Within LDA, the neutral V(Ge) defect in rutile germanium(IV) oxide (P4₂/mnm) (24-atom cell) (remark: doubtful: the moment doesn't fit the electron count, so bands are partly filled on this k-mesh) is found to have a calculated widest band gap in the vicinity of the Fermi level of 1.718 eV and a calculated electronic gap between occupied and empty levels of 0.000 eV. Measurements on undoped GeO2 (rutile, P42/mnm) find a band gap of 4.68 eV. Within revPBE+D3(BJ), Al₂Ga₅InP₈ (I4̄) is found to have a hole effective mass m_h* harmonically averaged over directions of 0.259 m₀. a hcp metallic silver(0001) slab (14.5 Å film) was studied in PBE+SOC, where its density of states within about 0.2 eV of the Fermi energy equals 0.298 states/eV per atom. Within PBE, a beta-tungsten diphosphide(0 1 0) slab (22.4 Å film) is found to have a work function of 4.91 eV. Within PET-OMAD-S+D3(BJ) (machine-learned potential), InGaPAs (Cm) is found to have a highest Γ-point phonon frequency of the simulation cell of 358.7 cm^-1. Within PBE, a neutral Ta vacancy in HfTaC2 (R-3m) (32-atom cell) is found to have a mean radial shift ⟨Δr⟩ of the defect's first neighbours (negative if inward) of 0.062 Å and a maximum host-atom displacement of 0.069 Å. Ga₂PAs (R3m) was studied in r2SCAN+rVV10, where its calculated widest band gap in the vicinity of the Fermi level equals 1.459 eV and its calculated electronic gap between occupied and empty levels equals 1.459 eV. In experiments on Ga2PAs (alloy, F-43m), the band gap is 2.0 eV (300 K). PbSn₃Pd₈Ge₄ (Cm) was studied in LDA, where its ΔH_f equals -0.50 eV atom⁻¹. SnSi₂C₃ (Imm2) was studied in rev-vdW-DF2, where its a-axis length equals 2.810 Å, its b lattice parameter equals 3.135 Å, its c-axis length equals 19.45 Å, its crystal density equals 4.088 g/cm^3, its mean nearest-neighbour distance equals 1.836 Å and its mean layer spacing equals 9.724 Å. a L21 FeCo₂Ge(1 1 0) slab (8.0 Å film) was studied in PBEsol, where its density of states within about 0.2 eV of the Fermi energy equals 0.589 states/eV per atom, its spin polarisation in the vicinity of the Fermi level equals -23.24 % and its highest spin magnetic moment among all atomic sites equals 2.893 Bohr magnetons. Within PBEsol, the neutral V(N) defect (next to 1 Al and 3 In) in InAlN₂ (R3m) (28-atom cell, from the pure elements) is found to have an E_form of 1.82 eV. a ZnK₄P₂(112̄0) slab (R3̄m) (13.9 Å film) was studied in HSE06@PBE, where its conduction band minimum below the vacuum level equals 2.10 eV. Within PBE, the neutral V(Cd) defect in perovskite caesium cadmium fluoride (35-atom cell) is found to have a net magnetic moment of the simulation cell (spin only) of 1.996 Bohr magnetons and a highest spin magnetic moment among all atomic sites of 0.084 Bohr magnetons. Within PBEsol, the B(Si) defect (site 5 of 5) in Sn₂GeSi₅ (R3m) (1 in 20) (remark: doubtful: it includes the strain energy of another functional's geometry) is found to have a substitution energy of 0.92 eV. HfTa2NbC4 (Cmmm) was studied in MACE-MPA-0 (machine-learned potential), where its modulus of rigidity (Hill average) equals 215.1 GPa, its Young's modulus E in the Hill approximation equals 533.7 GPa and its Hill-averaged Poisson ratio equals 0.241. The (010) surface of TiIrSi (Pnma) (7.7 Å film) was studied in PBEsol, where its work function equals 4.73 eV.